Compound & Symmetry & Case & Theory & Remark & Result & lab value \\
\hline
ScTi$_2$FeO$_6$ & #146 & - & r2SCAN & doubtful: it includes the strain energy of another functional's geometry & enthalpy of formation -3.04 eV/atom & - \\
hexagonal-diamond Ge & - & under biaxial strain of -3% in the (0001) plane & PBE & - & strain energy 22.37 meV per atom; mean in-plane normal stress in the tension-positive convention -5.261 GPa & - \\
AgCu$_3$O$_2$ & #166 & - & PBEsol & - & mean atomic volume 13.8 Å^3/atom & - \\
Ga$_2$AlAs$_2$Sb & #119 & - & PBEsol+D3(BJ) & - & frequency of the lowest Γ-point optical mode (negative values denote imaginary frequencies) 54.85 1/cm & - \\
Nd$_3$Fe$_2$Ga$_2$ & #62 & - & PBE & - & mean atomic volume 22.1 Å^3/atom & - \\
Co2PtPd & Pmmm & - & PET-OMat-S (machine-learned potential) & - & mean atomic volume 13.4 Å^3/atom & - \\
InGaAlP$_3$ & #9 & - & PET-OMAD-S+D3(BJ) (machine-learned potential) & - & mean atomic volume 21.3 Å^3/atom & - \\
Y$_2$PbTiO$_6$ & #155 & - & PBEsol+U & - & electron effective mass m* 2.38 m_e & - \\
ordered Ge$_{1.5}$Sn$_{1.5}$N$_4$ & #166 & - & PBE0@PBE & - & calculated minimum direct band gap 2.297 eV & - \\
rhombohedral perovskite KNbO$_3$ & - & under uniaxial strain of -2% in the [11$\bar{2}$0] direction & CHGNet 0.3.0 (machine-learned potential) & - & strain energy 1.578 meV per atom; uniaxial stress (tension positive) -0.899 GPa & - \\
gamma-Si3N4 & Fd-3m & - & PBE & - & mean atomic volume 8.4 Å^3/atom & Si3N4 (P63/m): volume 10.40 Å³/atom (295 K, diffraction) \\
YLiOTe & P3m1 & - & MACE-MPA-0 (machine-learned potential) & - & frequency of the lowest Γ-point optical mode (negative values denote imaginary frequencies) 74.10 1/cm & - \\